Computed values

According to r2SCAN meta-GGA, tetragonal Ba$_4$ZrTi$_3$O$_{12}$ [I4mm, #107] has an energy separation between the two highest valence bands of 0.10 eV. According to r2SCAN+rVV10, hexagonal BaPtSb [P6$_3$/mmc, #194] has a lightness in the CIE L*a*b* color space of 74, a colour parameter a* of -1, a CIELAB b* of 11 and a C*$_{ab}$ of 11. According to r2SCAN meta-GGA, tetragonal YCu$_2$GaSi [I4mm, #107] has a density of states at the Fermi level of 0.30 per eV per atom. According to r2SCAN meta-GGA, tetragonal EuClF (europium(II) chloride fluoride) [P4/nmm, #129] has a bulk/shear modulus ratio of 2.00, a longitudinal wave velocity of 3.98 km/s, a shear sound velocity of 2.18 km/s, a mean sound speed of 2.43 km/s, a T$_D$ of 269 K and a glass limit of κ$_{lat}$ of 0.64 W m⁻¹ K⁻¹. According to r2SCAN meta-GGA, Ba2Pd3AuSn4 [P-4m2] has a minimum palladium–tin bond distance d$_{min}$ of 2.74 Å, a minimum gold–tin bond distance d$_{min}$ of 2.75 Å and a minimum barium–palladium bond distance d$_{min}$ of 3.60 Å. At the r2SCAN+rVV10 level, monoclinic C$_8$H$_5$CrNO$_3$ [P2$_1$/c, #14] shows an average partial charge on nitrogen by Bader partitioning of -1.24 e, an average partial charge on hydrogen by Bader partitioning of 0.13 e, an average partial charge on chromium by Bader partitioning of 1.19 e, an average partial charge on carbon by Bader partitioning of 0.39 e and an average partial charge on oxygen by Bader partitioning of -1.22 e. At the GW (G0W0@r2SCAN) level, orthorhombic SrZrSe$_3$ (strontium zirconium selenide) [Pnma, #62] shows a computed band-gap energy of 1.07 eV. At the r2SCAN+U+rVV10 level, orthorhombic TiBr$_2$Cl [Amm2, #38] shows a mean Ti Bader volume of 9.7 Å3, a mean Br Bader volume of 35.0 Å3 and a mean Cl Bader volume of 30.7 Å3. At the r2SCAN+rVV10 level, Tl3Mg2SnCl9 [P-3m1] shows a Tl 6s PDOS per atom integrated over occupied states of 2.0, a thallium 6s band centre (filled states only, valence band top at zero) of -4.03 eV, a Tl 6p PDOS per atom integrated over occupied states of 0.6, a Sn 5s PDOS per atom integrated over occupied states of 1.9, a tin 5s band centre (filled states only, valence band top at zero) of -4.17 eV and a Sn 5p PDOS per atom integrated over occupied states of 1.3. At the r2SCAN+rVV10 level, C8H24As6BiN2RbS12 [R-3] shows a first-order pressure coefficient of the electronic gap of 67.6 meV/GPa, a computed volume deformation potential of the band gap a$_V$ of -1.09 eV, a computed direct band gap deformation potential ∂E$_g$,dir/∂ln V of -0.61 eV and a K of 16.2 GPa. According to r2SCAN+U, orthorhombic SrCrSn$_2$F$_8$ [Pmmm, #47] has a Cr 3d PDOS per atom integrated over occupied states of 4.3, a chromium 3d band centre (filled states only, valence band top at zero) of -1.15 eV, a Sn 5s PDOS per atom integrated over occupied states of 1.9, a tin 5s band centre (filled states only, valence band top at zero) of -4.44 eV, a Sn 5p PDOS per atom integrated over occupied states of 0.7 and a tin 5p band centre (filled states only, valence band top at zero) of -5.73 eV. According to r2SCAN meta-GGA, orthorhombic Sc$_5$Bi$_2$As [Pnma, #62] has a net spin moment μ$_S$ from a spin-orbit calculation of 0.80 μB per formula unit. According to r2SCAN+rVV10 shifted to the HSE06 gap, monoclinic C$_7$H$_4$O$_2$SZn [C2/c, #15] has an absorption threshold for vertical transitions at α = 1 μm⁻¹ of 3.75 eV, a computed absorption edge offset above E$_g$ of 0.04 eV, an absorption threshold for vertical transitions at α = 10 μm⁻¹ of 4.12 eV, an α$_{dir}$(589 nm) of 0.00 per μm and a η$_{max}$ of an ideal 0.5 μm thick solar cell (direct transitions only) of 0.4 %. At the r2SCAN meta-GGA level, tetragonal Li$_2$NpCl$_6$ [P4$_2$/mnm, #136] shows an ab-plane effective electron mass of 11 m_0. According to r2SCAN+rVV10, monoclinic C$_7$H$_5$KOS (potassium thiobenzoate) [C2/c, #15] has a bulk/shear modulus ratio of 2.36, a longitudinal wave velocity of 3.77 km/s, a shear sound velocity of 1.96 km/s, a mean sound speed of 2.20 km/s, a T$_D$ of 286 K and a glass limit of κ$_{lat}$ of 0.82 W m⁻¹ K⁻¹. According to r2SCAN meta-GGA, triclinic Ag$_5$O$_2$(PO$_4$)$_2$ [P$\bar{1}$, #2] has an elastic tensor component C$_{44}$ of 30.3 GPa, an elastic tensor component C$_{55}$ of 37.3 GPa, an elastic tensor component C$_{66}$ of 38.7 GPa, an elastic tensor component C$_{14}$ of -6.1 GPa, an elastic tensor component C$_{15}$ of -15.2 GPa and an elastic tensor component C$_{16}$ of 29.4 GPa. According to r2SCAN meta-GGA, tetragonal ScZrPd$_2$ [P4/mmm, #123] has a lightness in the CIE L*a*b* color space of 77, a colour parameter a* of 8, a CIELAB b* of 28 and a C*$_{ab}$ of 29. According to r2SCAN meta-GGA, tetragonal ZnRuSbO$_6$ [P4$_2$nm, #102] has an EFG tensor eigenvalue V$_{zz}$ for Zn of 1.12 ×10²¹ V/m², a η$_Q$(Zn) of 0.38, an abs(C$_Q$) for Zn of 3.29 MHz, a highest pure quadrupole resonance frequency of zinc of 0.961 MHz, an EFG tensor eigenvalue V$_{zz}$ for Ru of 2.40 ×10²¹ V/m² and a η$_Q$(Ru) of 0.35. At the r2SCAN+rVV10 shifted to the HSE06 gap level, triclinic C$_4$H$_{20}$N$_{18}$O$_2$ [P$\bar{1}$, #2] shows an index of refraction at 33° to the b-axis for a wavelength of 589 nm of 1.48, a refractive index at 589 nm in a direction 28° from the a axis of 1.76 and a refractive index n for 589 nm light polarised at 39° to the c axis of 1.81. At the r2SCAN meta-GGA level, Ca4ScSn3 [I4/mcm] shows an average partial charge on calcium by Bader partitioning of 1.34 e, an average partial charge on scandium by Bader partitioning of 1.38 e and an average partial charge on tin by Bader partitioning of -2.24 e. At the r2SCAN+rVV10 level, monoclinic CsYSiS$_4$ [P2$_1$, #4] shows an atomic volume of 26.5 A^3/atom. According to r2SCAN meta-GGA, albite NaAlSi$_3$O$_8$ has an atomic volume of 12.7 A^3/atom. As measured, NaAlSi3O8 (P-1) has a volume of 12.69 Å³/atom (13 K, diffraction). According to r2SCAN meta-GGA, Mn2Pd8S [Immm] has a formation enthalpy of -0.31 eV per atom. At the r2SCAN meta-GGA level, orthorhombic Pd$_2$Ge$_3$ [Pnma, #62] shows an unscreened plasma frequency of 3.66 eV, a r.m.s. Fermi speed of 6.80 ×10⁵ m/s, a bulk resistivity × electron mean free path of 25.9 ×10⁻¹⁶ Ω m², a minimum plasma energy ħω_p of 1.75 eV, a maximum Drude plasma frequency of 4.79 eV and a best-axis ρλ of 14.5 ×10⁻¹⁶ Ω m².